First-principles data

## Cu2Mg2Se2S (R3m)
GGA-PBEsol results
mean linear thermal expansion coefficient at 300 K (full QHA, PBEsol): 21.9 10⁻⁶/K
proportion of the expansion from γ > 0 modes offset by γ < 0 modes at 300 K in PBEsol: 0.0 %

## KCuMnF6 (Pccm)
a study of an altermagnet's splitting in HSE06 (with r²SCAN's k-mesh correction) results
mean altermagnetic spin-splitting energy calculated with the HSE06 hybrid functional: 0.099 eV

## V2Mo (Fmmm)
r²SCAN results
magnetic moment per atom: 0.00 Bohr magnetons per atom

## LaNi (Cmcm)
r²SCAN results
D_calc: 7.22 g/cc
formation energy ΔEcp relative to the most competing phases: -16 meV atom⁻¹
cohesion energy: 4.56 eV/atom
N(EF): 0.79 per eV per atom

## TiP2Se3S3 (P-1)
r²SCAN results
calculated band gap: 1.39 eV

## CoGe2 (Cmce)
r²SCAN results
modulus of rigidity: 78 GPa
E-modulus: 199 GPa

## Sr5PdSn4 (P-1)
r²SCAN results
formation energy per atom: -0.74 eV/atom

## Hg3Ga4Se9 (P1)
a Pourbaix diagram (r²SCAN+rVV10, with tabulated energies of ions and oxides) results
maximum percentage of non-O, non-H atoms lost to dissolution or gas evolution at pH 1 from −0.7 to 0.7 V: 81 %
volume of O-bearing solid corrosion products normalised to the parent volume where the parent is least stable in the −0.7 to 0.7 V window at pH 1: 0.0
maximum Pourbaix decomposition energy at pH 1 from −0.7 to 0.7 V: 0.59 eV/atom

## niobium monohydride (Cccm)
r²SCAN results
D_calc: 7.51 g/cc
cohesion energy: 4.66 eV/atom
N(EF): 0.25 per eV per atom
measured: NbH (phase not stated): density 7.6 g/cm³

## Mn2Fe2SiP (P21/m)
r²SCAN results
formation energy per atom: -0.40 eV/atom

## MgMn2ReO6 (R3)
r²SCAN+U results
formation energy per atom: -2.15 eV/atom

## FeSi-type OsSi (P213), temperature: 300, doping: 20
scattering in proportion to the density of states in r²SCAN results
n-type Seebeck coefficient S (n = 10²⁰ cm⁻³, T = 300 K, scattering rate ∝ DOS): -356 uV/K
thermopower at p = 10²⁰ cm⁻³ and T = 300 K with a scattering rate proportional to the density of states: 215 uV/K

## cesium monoantimonide (P41)
HSEsol results
calculated smallest valence-to-conduction band separation at the same k-point: 1.27 eV
D_calc: 4.12 g/cc
measured: CsSb (P212121): band gap 0.8 eV, density 4.58 g/cm³ (X-ray)

## V2Ru2C (P63/mmc)
r²SCAN results
volume: 11.8 Å³ per atom

## Hf2Si2AsTe (P4/nmm), nonmagnetic calculation
r²SCAN results
D_calc: 8.91 g/cc
cohesion energy: 5.27 eV/atom
N(EF): 0.297 per eV per atom

## paraelectric antimony sulfoiodide
HSE results
calculated band gap: 2.20 eV
measured: band gap 1.9 eV (powder, room-temperature diffuse reflectance)